First-principles data

According to HSE06, rhombohedral LaGaO3 (space group R-3c) (+5.4% shear strain between [0001] and [1-100]) has a calculated minimum direct energy gap of 5.541 eV, a direction-averaged hole mass m_h (harmonic mean) of 1.234 mₑ, a strain energy of 8.938 meV/atom and a shear stress component of 4.532 GPa. Experiment gives unstrained LaGaO3 (Pnma) a band gap of 4.4 eV.
At the r2SCAN level, GaAlPSb (space group Pmc21) (on the lattice of GaAlAsSb) shows a calculated minimum direct energy gap of 0.458 eV.
According to vdW-DF, chalcopyrite ZnGeAs2 (space group I-42d) (+0.8% uniaxial strain along [100]) (remark: doubtful: the gap is so narrow that the bands may be crossed or inverted) has a calculated minimum direct energy gap of 0.140 eV. Experimentally, unstrained ZnGeAs2 (I-42d) has a band gap of 1.15 eV.
At the r2SCAN level, orthorhombic LaTaO4 (+3% uniaxial strain along [100], other dimensions held) shows a calculated minimum direct energy gap of 3.814 eV.
According to HSE06+D3, C14H14N4O4 (space group P-1) (+4.5% biaxial strain in the (100) plane) has a calculated minimum direct energy gap of 3.273 eV.
At the HSE06 level, GaBiV2O8 (space group P-1) shows a calculated minimum direct energy gap of 3.092 eV.
According to HSE06, Ca3V2O8 (space group C2/m) has a calculated minimum direct energy gap of 5.223 eV. Experiment gives Ca3V2O8 (R3c) an optical gap of 3.5 eV (fundamental absorption boundary, optical absorption).
According to LDA, Ga4B2N4AsP (space group Cm) has a calculated minimum direct energy gap of 1.093 eV.
At the HSE06+D3 level, AuGaP2Se6 (space group P-31c) shows a calculated minimum direct energy gap of 1.110 eV.
At the HSE06 level, K2CdSnCl6 (space group R3) (on the lattice of K2CdSnBr6) shows a calculated minimum direct energy gap of 3.561 eV and a direction-averaged hole mass m_h (harmonic mean) of 2.583 mₑ.
At the HSE06 level, Al4Se4TeS (space group Pmm2) shows a calculated minimum direct energy gap of 3.373 eV.
According to HSEsol, BiF3 (space group Cmcm) has a calculated minimum direct energy gap of 6.276 eV and a median optical transition energy of 9.484 eV.
According to PBEsol, SiSe2 (space group C2221) has a calculated minimum direct energy gap of 1.894 eV.
At the mBEEF level, LiCd2GaS4 (space group I-4) (+1.5% biaxial strain in the (001) plane) shows a calculated minimum direct energy gap of 2.606 eV.
At the HSE06 level, BaPbMo2O8 (space group I-4) shows a calculated minimum direct energy gap of 4.880 eV and a direction-averaged hole mass m_h (harmonic mean) of 2.361 mₑ.
According to MN15, MgBeSi2As4 (space group I-4) (-3% biaxial strain in the (001) plane, other dimensions held) has a calculated minimum direct energy gap of 2.927 eV, a strain energy of 21.93 meV/atom and a mean in-plane normal stress in the tension-positive convention of -5.759 GPa.